Calculated properties

We ran DFT (r2SCAN) on Pb5Ge3O11 [P3] and found that its aggregate Young's modulus is 56.3 GPa, its aggregate Poisson's ratio is 0.232, its C11 is 67.6 GPa, its C12 is 24.5 GPa, its C13 is 12.9 GPa and its C33 is 80.3 GPa. Experimentally, it has a Poisson's ratio of 0.248 (trigonal, single crystal, 298 K, Hill average of single-crystal constants, adiabatic, resonance), a C11 of 67.8 GPa (298 K, ultrasonic pulse superposition), a C12 of 25.2 GPa (298 K, ultrasonic pulse superposition), a C13 of 17.9 GPa (298 K, ultrasonic pulse superposition) and a C33 of 93 GPa (298 K, ultrasonic pulse superposition).
We ran DFT (r2SCAN) on B2 AgMg and found that its aggregate Young's modulus is 84.1 GPa, its aggregate Poisson's ratio is 0.306, its C11 is 91.8 GPa, its C12 is 62.3 GPa, its C13 is 62.3 GPa and its C33 is 91.8 GPa. Experiment gives it a C11 of 83.8 GPa (single crystal, 300 K, ultrasonic pulse-echo) and a C12 of 56 GPa (B2, single crystal, 298 K).